InO(OH) [Pmn21] by DFT-r2SCAN => calculated least direct gap 2.53 eV; vs measured: optical gap = 3.7 eV (at an unstated temperature, by diffuse reflectance, on a powder)
CsSnSe3 [P-1] by DFT-HSE06 => calculated least direct gap 2.14 eV
magnesium zinc chloride (Mg2ZnCl6) [P-31m] by DFT-HSE06 => calculated least direct gap 6.27 eV
gold indium chloride (AuInCl4) [C2/c] by DFT-HSE06 => calculated least direct gap 2.54 eV
InSeI [Pnma] by HSE06+D3 => calculated least direct gap 1.59 eV, density 5.41 g/cm³, energy above competing phases 18 meV/atom; vs measured: InSeI (tetragonal, I41/a): density = 4.69 g/cm³ (experimental density, not X-ray)
erbium aluminum oxide (ErAlO3) [Pnma] by DFT-HSE06 (remark: 4f levels left out) => calculated least direct gap 7.80 eV
CsLi(N3)2 [P21/c] by DFT-HSE06 => calculated least direct gap 5.91 eV
sodium rhodium fluoride (NaRhF4) [Cmmm] by DFT-HSE06 => calculated least direct gap 3.52 eV
lithium aluminum niobium oxide (Li3Al2Nb3O12) [R3] by DFT-HSE06 => calculated least direct gap 4.77 eV
cesium gallium telluride (CsGaTe2) [C2/c] by r²SCAN+rVV10 => calculated least direct gap 1.87 eV
KGe5P7 [Pmc2_1] by DFT-HSE06 => calculated least direct gap 2.24 eV
KSnCl3 [R3c] by DFT-HSE06 => calculated least direct gap 4.19 eV
MgB2O4 [C2/c] by DFT-HSE06 => calculated least direct gap 9.00 eV
potassium niobium chloride (KNbCl6) [R-3] by r²SCAN+rVV10 => calculated least direct gap 2.65 eV
Be10P2Se7 [I-4m2] by DFT-HSE06 => calculated least direct gap 2.12 eV
PbSnF4 [R-3m] by DFT-HSE06 => calculated least direct gap 4.57 eV; vs measured: PbSnF4 (fluorite, Fm-3m): band gap = 3.5 eV (quenched to room temperature)
lithium strontium arsenide (LiSrAs) [P-6m2] by DFT-HSE06 => calculated least direct gap 1.50 eV
antifluorite Li2Se by DFT-HSE06 => calculated least direct gap 4.44 eV
Hg3ZrTe2Br6 [P2_1/c] by DFT-HSE06 => calculated least direct gap 3.19 eV
SnAs2S [Pmn2_1] by DFT-HSE06 => calculated least direct gap 1.00 eV
calcium zirconium nitride (CaZrN2) [I4_1/amd] by DFT-HSE06 => calculated least direct gap 0.94 eV
sodium niobium oxide (NaNbO2) [P6_3/mmc] by DFT-HSE06 => calculated least direct gap 2.58 eV
wurtzite-derived Zn3MoN4 by DFT-HSE06 => calculated least direct gap 3.56 eV
strontium calcium niobium oxide (Sr3CaNb2O9) [P-3c1] by DFT-HSE06 => calculated least direct gap 4.80 eV